compound  symmetry  case  expt.  functional  remark  result
tetragonal MgCu2  I4/mmm  +3% uniaxial strain parallel to [100]  unstrained MgCu2 (Fd-3m): volume 14.42 Å³/atom (diffraction)  PBE+D3(BJ)  -  volume 13 Å³ per atom
monoclinic ScTaPb2Ge2  C2  (100) in-plane biaxial strain of +4.5%, no out-of-plane cell relaxation  -  PBE  -  density of states within about 0.2 eV of the Fermi level 0.517 states/eV per atom; energy relative to the unstrained cell 47.80 meV/atom; mean in-plane stress, positive in tension 7.174 GPa
rhombohedral GST124 (GeSb2Te4)  R3m  -  -  rev-vdW-DF2  -  volume 31 Å³ per atom
rhombohedral Mn2Ni4InSb  R-3m  +0.5% equibiaxial strain in (0001)  -  PET-OMat-S (machine-learned potential)  -  volume 14 Å³ per atom
monoclinic In4GaAlN6  Cm  -  -  revPBE  -  hole mass (harmonic mean over directions) 0.151 m_e
rhombohedral Ti3Mo3Co7  R3m  +0.75% equibiaxial strain in (11-20)  -  PBEsol  -  computed band gap 0.0 eV
rhombohedral Cs2Tl2Br3F3  R3m  -  -  PET-MAD-S 1.6 (machine-learned potential)  without LO-TO splitting  top optical phonon 366 cm⁻¹
CdZn3O4  Cm  -  -  vdW-DF2  -  volume 14 Å³ per atom
rhombohedral LiCoOSe  R3m  under 6 GPa pressure  -  HSEsol  -  computed band gap 2.4 eV
orthorhombic Mg2SnSiN4  Ama2  -  -  SCAN  -  hole mass (harmonic mean over directions) 1.255 m_e
tetragonal Fe5Pt2Ni3  P4/mmm  -1% equibiaxial strain in (001)  -  WC  -  net moment 1.6 μB per atom
GeSb2Se4  -  sheet, -1% uniaxial strain in its plane, at right angles to a shortest lattice vector  -  RPBE  -  computed band gap 0.2 eV